DFT results

ZrWO4 (Pc) by DFT (PBEsol) (remark: doubtful: the cell and its end members may not have kept one structure) -> mixing enthalpy with respect to P21/c ZrO2 and P21/c WO2 53.80 meV atom⁻¹
sodium bismuth sulfide (NaBiS2) (#43) by DFT (PBE) -> formation enthalpy -0.74 eV per atom
tantalum vanadium nitride (TaVN2) (#44), (100) slab, 8.5 Å film by r2SCAN meta-GGA -> DOS within ~0.2 eV of E_F 0.617 states/eV per atom
Hg3ZnSe2Te2 (#6) by DFT-LDA -> atomic volume 29.3 Å³/atom
FeB-type hafnium monosilicide(100) surface (#62), 10.2 Å film by r2SCAN meta-GGA -> DOS within ~0.2 eV of E_F 0.482 states/eV per atom
indium(I) bromide (InBr) (#63), two-dimensional structure, 3 layers by PBE0@PBE -> VBM depth below vacuum 5.07 eV
antiferrodistortive strontium titanate, neutral strontium vacancy, 40-atom cell by r2SCAN meta-GGA -> calculated largest gap near E_F 2.361 eV, calculated energy gap between occupied and unoccupied states 0.000 eV [expt.: undoped SrTiO3 (perovskite, I4/mcm): band gap = 3.26 eV (single crystal, 3 K, optical absorption)]
gallium aluminum arsenide (GaAl5As6) (#156), neutral arsenic vacancy (site 1 of 6), 36-atom cell, from the pure elements by MACE-MPA-0 (machine-learned potential) -> ΔE_f 3.54 eV